Simulation summary

PET-OMat-S (machine-learned potential) run on rhombohedral Ga4InAsSb4 in R3m, #160, +2% biaxial strain in the (0001) plane finished: V/N = 31.0 Å3/atom
DFT (PBEsol) run on tetragonal SnSi5 in I-4m2, #119, -3.6% uniaxial strain along [100] finished: V/N = 21.7 Å3/atom
MACE-MPA-0 (machine-learned potential) run on tetragonal ordered Sn0.5Si0.5O2 in I-4, #82 finished: V/N = 18.6 Å3/atom
PET-OMat-S+D3(BJ) (machine-learned potential) run on monoclinic PtSnS4 in C2/m, #12, +3% uniaxial strain along [001] finished: V/N = 20.9 Å3/atom
rev-vdW-DF2 run on orthorhombic MgSnO2 in Imma, #74, +3% biaxial strain in the (001) plane finished: V/N = 17.3 Å3/atom
DFT (PBE) run on sudburyite (PdSb) in P63/mmc, +1.5% biaxial strain in the (10-10) plane finished: V/N = 21.3 Å3/atom [experimental value: unstrained PdSb (P63/mmc): volume 20.10 Å³/atom (diffraction)]
AM05 run on trigonal ordered ZnS0.5Se0.5 in P3m1, #156, +4.5% uniaxial strain along [11-20] finished: V/N = 21.3 Å3/atom
DFT (r2SCAN) run on hcp Ir finished: V/N = 14.4 Å3/atom [experimental value: Ir (Fm-3m): volume 14.15 Å³/atom (diffraction)]
DFT (PBE) run on SnGe11 in P3m1 finished: V/N = 24.9 Å3/atom
DFT (r2SCAN) run on tetragonal Cd3Be2S4Te in I-4m2, #119 finished: V/N = 22.2 Å3/atom
MACE-MPA-0 (machine-learned potential) run on trigonal NbSrSbS6 in P312, #149, +3% uniaxial strain along [0001] finished: V/N = 26.5 Å3/atom
DFT (PBEsol) run on trigonal Ho2O2Se in P-3m1, #164 finished: V/N = 16.8 Å3/atom [experimental value: volume 16.98 Å³/atom (diffraction)]
DFT (PBEsol) run on monoclinic Si4CSn3 in Pm, #6, +1% uniaxial strain along [010] finished: V/N = 21.7 Å3/atom
PET-OMat-S (machine-learned potential) run on monoclinic Cu2OSe in C2, #5 finished: V/N = 15.3 Å3/atom
GFN1-xTB (tight binding) run on orthorhombic SnSi2Ge3 in Imm2, #44, -1% uniaxial strain along [010] finished: V/N = 24.3 Å3/atom
SevenNet-l3i5+D3(BJ) (machine-learned potential) run on trigonal ordered Cd0.5Mg0.5Se in P3m1, #156 finished: V/N = 27.4 Å3/atom
WC run on tetragonal HgCs2F4 in I4/mmm, #139, -3% biaxial strain in the (001) plane finished: V/N = 21.5 Å3/atom
DFT (PBEsol) run on cubic TiBaO3, at 4 GPa, started as Pm-3m finished: V/N = 12.3 Å3/atom [experimental value: TiBaO3 (Pm-3m) at ambient pressure: volume 12.87 Å³/atom (diffraction)]
DFT-LDA run on monoclinic Ta3ZrSi4 in Pm, #6, at 2 GPa finished: V/N = 15.2 Å3/atom
MEAM (force field) run on rock-salt TiC in Fm-3m, #225, -2% uniaxial strain along [001] finished: V/N = 10.6 Å3/atom [experimental value: unstrained TiC (Fm-3m): volume 10.13 Å³/atom (diffraction)]
DFT (PBE) run on rock-salt ZnS finished: V/N = 16.5 Å3/atom [experimental value: ZnS (4-layer polytype, P63mc): volume 19.81 Å³/atom (diffraction)]
GFN1-xTB (tight binding) run on rhombohedral ordered GaP0.2As0.8 in R3m, #160, +1% biaxial strain in the (0001) plane finished: V/N = 24.0 Å3/atom
DFT (PBEsol) run on cubic CdSe in Fm-3m, #225 finished: V/N = 22.5 Å3/atom [experimental value: CdSe (P63mc): volume 28.05 Å³/atom (diffraction)]
PET-OMat-S (machine-learned potential) run on orthorhombic MgGePb2N4 in Fmm2, #42 finished: V/N = 16.0 Å3/atom